Simulation summary

| formula | symmetry | case | lab value | theory | remark | result |
|---|---|---|---|---|---|---|
| Ba3GeO(211) surface | No. 221 | - | - | r2SCAN+rVV10 | - | specific surface energy 0.64 J/m² |
| NiSc4N4H | Immm | - | - | r²SCAN | - | computed band gap 0.00 eV |
| Ca6SrLi6 | No. 71 | - | - | isotropic Eliashberg theory in r2SCAN | - | isotropic Eliashberg Tc 0.0 K |
| AlRu4Si3(321) surface | No. 229 | - | - | r²SCAN | - | specific surface energy 2.34 J/m² |
| Sn13O24(210) surface | No. 84 | - | - | r²SCAN | may be polar | specific surface energy 1.31 J/m² |
| TiO2 | No. 12 | temperature: 300 | TiO2 (phase not stated): thermal conductivity 8.4 W/(m K) (ceramic, 300 K, 2% porosity) | Boltzmann equation in r2SCAN | - | direction-averaged lattice contribution to the thermal conductivity at 300 K from Boltzmann transport theory at the r2SCAN level 5.61 W m-1 K-1; minimum over directions of the r2SCAN lattice thermal conductivity (LTC) at 300 K 3.63 W m-1 K-1; lattice thermal conductivity anisotropy κ_max/κ_min at 300 K (r2SCAN) 2.4; mode-averaged phonon linewidth normalized by frequency at 300 K with the r2SCAN meta-GGA 2.7 %; off-diagonal fraction κOD/κL at 300 K (BTE, r2SCAN) 13.53 % |
| AgHgCdInS4 | I-4 | (101) surface | - | r2SCAN+rVV10 | - | specific surface energy 0.51 J/m² |
| AlDyB4(011) surface | No. 55 | - | - | r²SCAN | - | E_vac − EF 3.78 eV |
| IrNb6Li | No. 200 | - | - | r²SCAN | - | atomic volume 17.0 Å^3/atom |
| MgTe8 | No. 5 | temperature: 300 | - | r2SCAN+rVV10 | - | LTC in the direction of easiest heat flow at 300 K from the phonon Boltzmann equation at the r2SCAN level 1.15 W m-1 K-1; average lattice thermal conductivity κL at 300 K without isotope scattering (Boltzmann transport equation, r2SCAN) 0.67 W m-1 K-1; fractional four-phonon contribution to the inverse lifetime of heat-carrying phonons at 300 K from Boltzmann transport theory at the r2SCAN level 8.0 %; r2SCAN BTE mean free path Λ50 at 50% thermal conductivity accumulation at 300 K 7.9 nm; aa component of the lattice thermal conductivity tensor at 300 K (BTE with r2SCAN force constants) 0.44 W m-1 K-1; lattice contribution to the thermal conductivity along b at 300 K (Boltzmann transport, r2SCAN meta-GGA) 1.15 W m-1 K-1 |
| MoTiMgO6 | No. 143 | - | - | r2SCANh | - | formation enthalpy -2.69 eV per atom |
| ordered MgSn0.5Ge0.5N2 | No. 31 | - | - | r²SCAN | - | calculated density 4.82 g cm⁻³; energy relative to competing phases 19 meV per atom; cohesive energy 4.31 eV per atom |
| In4ScS7 | No. 12 | - | - | r2SCAN+rVV10 | - | formation enthalpy -0.97 eV per atom |
| tetragonal WB | - | - | bulk modulus 381 GPa (powder, radial X-ray diffraction in a diamond anvil cell to 36 GPa) | PBEsol | - | bulk modulus 362 GPa |
| SnZnNa2Se4 | No. 121 | - | - | r²SCAN | - | atomic volume 24.3 Å^3/atom |
| Al2MgTe4 | No. 166 | - | - | r2SCAN+rVV10 | - | net magnetic moment μ 0.00 μ_B/atom |
| La2CaTe4 | No. 122 | - | - | r2SCAN+rVV10 | - | calculated density 6.11 g cm⁻³; energy relative to competing phases 20 meV per atom; cohesive energy 4.81 eV per atom |
| AlFe4Si3 | No. 166 | - | - | r²SCAN | - | bulk modulus 259 GPa |
| WYBaRbO6 | No. 216 | - | - | r²SCAN | - | bulk modulus 146 GPa |
| C29H4 | No. 2 | - | - | r2SCAN+rVV10 | - | computed band gap 0.00 eV |
| NaPrSnS3 | P3m1 | - | - | r2SCAN+rVV10 | - | bulk modulus 45 GPa |
| BeAg2SiO4 | No. 20 | - | - | HSE06 with spin-orbit coupling where it matters | - | average electron effective mass 0.47 mₑ |
| Sc4BiSi2O4(107) surface | No. 139 | - | - | r²SCAN | - | specific surface energy 1.02 J/m² |
| PdFe3 | No. 123 | - | - | r²SCAN | - | formation enthalpy -0.05 eV per atom |